Calculated properties

Cs2Ca2PAs (space group P2_1/m, #11) / DFT-HSE06 / mean atomic volume: 36.2 Å³/atom
Pd5AuSn3 (space group P6_3/mcm, #193) / DFT-PBEsol / bulk modulus B: 158 GPa
Cd2Hg2SeTe3 (space group R-3m, #166) / DFT-HSE06 / calculated band-gap energy: 0.00 eV
H-phase Ti2AlC / DFT (LDA) / density of states within about 0.2 eV of the Fermi energy: 0.328 states/eV per atom
SrAu3Ge (space group P4/nmm) / r²SCAN+rVV10+SOC (remark: doubtful: it includes the strain energy of another functional's geometry) / heat of formation: -0.53 eV/atom
A15 Ta3Au (space group Pm-3n), +2.4% uniaxial strain along [110] / DFT-r2SCAN / density ρ: 17.22 g/cm³ / average nearest-neighbour interatomic distance: 2.686 angstrom / shortest center-to-vertex distance in the Ta coordination polyhedron: 2.601 angstrom / longest Ta–X distance (X = first-shell neighbor): 3.272 angstrom / average lateral strain: -0.890 %
Li2PbMnCl6 (space group P-1, #2), all spins aligned parallel / DFT (LDA) / mean atomic volume: 22.3 Å³/atom
KReBr6 (space group R-3, #148), -3% equibiaxial strain in (0001), other strain components zero / DFT-r2SCAN / magnetic moment: 0.25 Bohr magnetons per atom
SrS (space group Pm-3m), at 1.5 GPa / DFT-r2SCAN / mean atomic volume: 23.7 Å³/atom [observed: SrS (Fm-3m) at ambient pressure: volume = 27.14 Å³/atom (diffraction)]
W2Co3Ag3 (space group Amm2), at 2.5 GPa / MS2 / density of states within about 0.2 eV of the Fermi energy: 0.982 states/eV per atom
Ga5N4As (space group R3m) / PET-MAD-S 1.6 (machine-learned potential) / softest optical mode frequency at q = 0 (negative if unstable): 60.41 1/cm
CoPt7 (space group I4/mmm, #139), +0.8% (001) biaxial strain / EAM (force field) / strain energy per atom: 1.445 meV per atom / ⟨σ∥⟩ (tension positive): 1.962 GPa
CsKNa2Mg4P4 (space group I4mm, #107) / PET-OMAD-S (machine-learned potential) (remark: without LO-TO splitting) / highest Γ-point phonon frequency: 364 1/cm
Au2Bi3 (space group P63/mmc) / DFT-HSE06 / bulk modulus B: 75 GPa
SrMoF6 (space group Fm-3m, #225) / DFT-PBEsol / bulk modulus B: 52 GPa
Li7TaO6 (space group R3), +1.5% shear strain between [11-20] and [1-100] / DFT-r2SCAN (remark: doubtful) / CBM effective mass: 2.68 m0